orthorhombic MoO5Si (space group No. 38) by PET-OMAD-S (machine-learned potential) => mean atomic volume 11.3 Å³ per atom
tetragonal Al2Au (space group No. 140), +1.5% biaxial strain in the (110) plane by PBEsol => mean atomic volume 17.3 Å³ per atom [measured: unstrained Al2Au (Fm-3m): volume 18.00 Å³/atom (diffraction)]
HfZrSi2O8 (space group I-4m2) by PET-MAD-S 1.6 (machine-learned potential) => mean atomic volume 10.9 Å³ per atom
tetragonal Ba2O6SnTi (space group No. 123), +2% uniaxial strain along [100] by PBE => mean atomic volume 14.0 Å³ per atom
tetragonal AgLaSb2 (space group No. 129) by r2SCAN => mean atomic volume 26.9 Å³ per atom
rhombohedral Sb (space group R-3m) by r2SCAN => mean atomic volume 31.5 Å³ per atom [measured: volume 30.20 Å³/atom (diffraction)]
triclinic BaO6ScV2 (space group No. 2) by PBE+U => mean atomic volume 12.3 Å³ per atom
monoclinic HfSi4Ti2W (space group No. 6), +1.5% biaxial strain in the (001) plane by PET-MAD-S 1.6 (machine-learned potential) => mean atomic volume 15.2 Å³ per atom
Hf2AgCd (space group P4mm) by PBEsol => mean atomic volume 19.9 Å³ per atom
cubic GeO4Si (space group No. 216) by PBEsol+U => mean atomic volume 18.8 Å³ per atom
rhombohedral As2In7P5 (space group No. 160) by SevenNet-0 (machine-learned potential) => mean atomic volume 27.3 Å³ per atom
monoclinic Cd2HgTe4Zn (space group No. 8) by PBEsol => mean atomic volume 30.6 Å³ per atom
Ga5Sb2As3 (space group I-4m2) by PBE => mean atomic volume 26.7 Å³ per atom
trigonal S3Se3Te2Zn8 (space group No. 156) by PBE => mean atomic volume 23.7 Å³ per atom
Li2AuGe (space group F-43m), at 3 GPa by PET-OMat-S (machine-learned potential) => mean atomic volume 14.6 Å³ per atom [measured: Li2AuGe (F-43m) at ambient pressure: volume 14.68 Å³/atom (diffraction)]
α-cristobalite SiO2 (space group P41212) by vdW-DF => mean atomic volume 13.4 Å³ per atom [measured: volume 14.36 Å³/atom (301 K, diffraction)]
orthorhombic GdGe2Y (space group No. 38), +0.5% biaxial strain in the (100) plane by PET-OMat-S (machine-learned potential) => mean atomic volume 23.6 Å³ per atom
rhombohedral Mn3NSn (space group No. 166), +0.5% biaxial strain in the (0001) plane by PBE => mean atomic volume 12.7 Å³ per atom
Pb2GaVO6 (space group P4/mmm), at 12 GPa by PET-MAD-S 1.6 (machine-learned potential) => mean atomic volume 11.0 Å³ per atom
monoclinic CdIn4Se8Zn (space group No. 5), -1% uniaxial strain along [001] by PET-MAD-S 1.6 (machine-learned potential) => mean atomic volume 28.2 Å³ per atom
TiNiAl (space group Amm2) by LDA => mean atomic volume 13.2 Å³ per atom
orthorhombic CoMnP (space group No. 62) by PBEsol => mean atomic volume 10.8 Å³ per atom [measured: volume 11.64 Å³/atom (diffraction)]
tetragonal Cl6Cs2InLi (space group No. 123), +1.2% uniaxial strain along [110] by PET-MAD-S 1.6+D3(BJ) (machine-learned potential) => mean atomic volume 27.9 Å³ per atom [measured: unstrained Cl6Cs2InLi (R-3m): volume 28.02 Å³/atom (diffraction)]
SnHf3Ge4 (space group P-43m) by PBEsol => mean atomic volume 28.2 Å³ per atom
cubic AgMo3 (space group No. 221) by PET-OMat-S (machine-learned potential) => mean atomic volume 15.9 Å³ per atom
alpha-Zr by PBEsol => mean atomic volume 22.5 Å³ per atom [measured: volume 23.28 Å³/atom (diffraction)]
hexagonal Co2Th (space group No. 191) by PBEsol => mean atomic volume 17.1 Å³ per atom
tetragonal Ga2GeSe2Te2 (space group No. 119) by PBEsol => mean atomic volume 24.0 Å³ per atom
rock-salt SbSc by PBE => mean atomic volume 25.4 Å³ per atom [measured: volume 25.14 Å³/atom (diffraction)]
rhombohedral C2TaY (space group No. 166) by LDA => mean atomic volume 12.5 Å³ per atom
tetragonal Cu2I6LiSb (space group No. 83) by SevenNet-l3i5+D3(BJ) (machine-learned potential) => mean atomic volume 34.9 Å³ per atom
tetragonal BPd2 (space group No. 140) by PET-OMat-S (machine-learned potential) => mean atomic volume 12.0 Å³ per atom [measured: BPd2 (Pnnm): volume 12.47 Å³/atom (diffraction)]